| Crystal | Symmetry | Functional | Remark | Magnetic moment per atom [μ_B/atom] | observed |
|---|---|---|---|---|---|
| VOF | Cm | r²SCAN+U | - | 0.7 | - |
| potassium cerium fluoride (K3CeF7) | Pmn2_1 | r²SCAN+U | - | 0.0 | - |
| 15R-Al4SiO2N4 | - | DFT (r2SCAN) | - | 0.0 | - |
| Na3Fe2O6 | C2 | DFT (r2SCAN) | the magnetic order is undecided | 0.1 | - |
| lanthanum tantalum boride (LaTa4B4) | Immm | DFT (PBE) | - | 0.0 | - |
| intermetallic FeGa3 | P4_2/mnm | DFT (PBE) | - | 0.0 | - |
| cadmium nickel fluoride (CdNi2F9) | P3 | r²SCAN+U | - | 0.2 | - |
| manganese rhodium phosphide (MnRhP) | P4/nmm | r²SCAN+rVV10 | - | 0.0 | MnRhP (P-62m): saturation moment per atom = 1 μB (4.2 K, magnetization) |